Calculated properties

Nb3Ta in Fm-3m, No. 225 was studied in DFT (LDA) (remark: without LO-TO splitting), where its highest phonon wavenumber at q = 0 (without LO–TO splitting) equals 214 cm-1.
Within DFT (PBEsol), RuAl2 in I4/mmm, No. 139 (uniaxially strained by -1.5% along [110]) (remark: without LO-TO splitting) is found to have a highest phonon wavenumber at q = 0 (without LO–TO splitting) of 450 cm-1.
Within rev-vdW-DF2, L12 Ag3Mg in Pm-3m (remark: without LO-TO splitting) is found to have a highest phonon wavenumber at q = 0 (without LO–TO splitting) of 218 cm-1.
CaPtCu2 in R3m, No. 160 was studied in DFT (r2SCAN) (remark: without LO-TO splitting), where its highest phonon wavenumber at q = 0 (without LO–TO splitting) equals 241 cm-1.
Within DFT (r2SCAN), In2Al4P3Sb3 in P3m1, No. 156 (ε_biax = -3% in the (11-20) plane) (remark: without LO-TO splitting) is found to have a highest phonon wavenumber at q = 0 (without LO–TO splitting) of 463 cm-1.
LuBiO2I2 in P4mm, No. 99 was studied in r2SCAN+D3(BJ) (remark: without LO-TO splitting), where its highest phonon wavenumber at q = 0 (without LO–TO splitting) equals 483 cm-1.
FeNi3Al4 in P4/mmm, No. 123 (ε_biax = +2.4% in the (100) plane) was studied in EAM (force field) (remark: without LO-TO splitting), where its highest phonon wavenumber at q = 0 (without LO–TO splitting) equals 272 cm-1.
Within hybrid DFT (HSE06), ScHfRuFe in F-43m (remark: without LO-TO splitting) is found to have a highest phonon wavenumber at q = 0 (without LO–TO splitting) of 274 cm-1.
Within HISS, Ag3SO4F in P-43m, No. 215 (P = 8 GPa) (remark: without LO-TO splitting) is found to have a highest phonon wavenumber at q = 0 (without LO–TO splitting) of 1172 cm-1.
Within SevenNet-0 (machine-learned potential), ZrTiNi6 in Cmmm, No. 65 (remark: without LO-TO splitting) is found to have a highest phonon wavenumber at q = 0 (without LO–TO splitting) of 257 cm-1.
RbAgI2O6 in Pm was studied in DFT (PBEsol) (remark: without LO-TO splitting), where its highest phonon wavenumber at q = 0 (without LO–TO splitting) equals 762 cm-1.
Within hybrid DFT (HSE06), Ga2Al2N3Sb in P3m1 (at 5 GPa) (remark: without LO-TO splitting) is found to have a highest phonon wavenumber at q = 0 (without LO–TO splitting) of 773 cm-1.
Within DFT (PBEsol), LaIr2Al2B in P4/mmm, No. 123 (remark: without LO-TO splitting) is found to have a highest phonon wavenumber at q = 0 (without LO–TO splitting) of 622 cm-1.
In2GaAl2Sb5 in R3m was studied in PET-OMat-S (machine-learned potential) (remark: without LO-TO splitting), where its highest phonon wavenumber at q = 0 (without LO–TO splitting) equals 307 cm-1.
Mo6IrPt in P4/mmm, No. 123 was studied in DFT (PBEsol) (remark: without LO-TO splitting), where its highest phonon wavenumber at q = 0 (without LO–TO splitting) equals 244 cm-1.
AgCuIn in I4mm, No. 107 was studied in PET-OMAD-S (machine-learned potential) (remark: without LO-TO splitting), where its highest phonon wavenumber at q = 0 (without LO–TO splitting) equals 167 cm-1.
Within EAM (force field), TaPd in P4/nmm, No. 129 (remark: doubtful: it relaxed to a cell whose proportions differ from the given one's by over 8%; without LO-TO splitting) is found to have a highest phonon wavenumber at q = 0 (without LO–TO splitting) of 163 cm-1.
Ta2Se in P4/nmm, No. 129 (ε_biax = +1% in the (001) plane) was studied in HSE06+D3(BJ) (remark: without LO-TO splitting), where its highest phonon wavenumber at q = 0 (without LO–TO splitting) equals 235 cm-1.
antifluorite lithium oxide (+4.5% strain along [001], no Poisson relaxation) was studied in rigid-ion Morse (force field) (remark: without LO-TO splitting), where its highest phonon wavenumber at q = 0 (without LO–TO splitting) equals 498 cm-1. When unstrained Li2O (antifluorite, Fm-3m) is measured, the highest zone-centre phonon is 520 cm⁻¹ (powder, Raman spectroscopy).
Zn3SnS4 in P4/mmm, No. 123 was studied in DFT (PBEsol) (remark: without LO-TO splitting), where its highest phonon wavenumber at q = 0 (without LO–TO splitting) equals 303 cm-1.
Within PET-OMat-S+D3(BJ) (machine-learned potential), In5P2Sb3 in I-4m2 (remark: without LO-TO splitting) is found to have a highest phonon wavenumber at q = 0 (without LO–TO splitting) of 285 cm-1.
Within DFT (r2SCAN), Sc5InN6 in P2/m, No. 10 (remark: without LO-TO splitting) is found to have a highest phonon wavenumber at q = 0 (without LO–TO splitting) of 653 cm-1.
Within MACE-MPA-0 (machine-learned potential), Mg3SnO in Pm-3m, No. 221 (using the Mg3GeO cell parameters) (remark: without LO-TO splitting) is found to have a highest phonon wavenumber at q = 0 (without LO–TO splitting) of 410 cm-1.
SnSi7 in Cm, No. 8 (ε_biax = +1.6% in the (001) plane) was studied in hybrid DFT (HSE06) (remark: without LO-TO splitting), where its highest phonon wavenumber at q = 0 (without LO–TO splitting) equals 502 cm-1.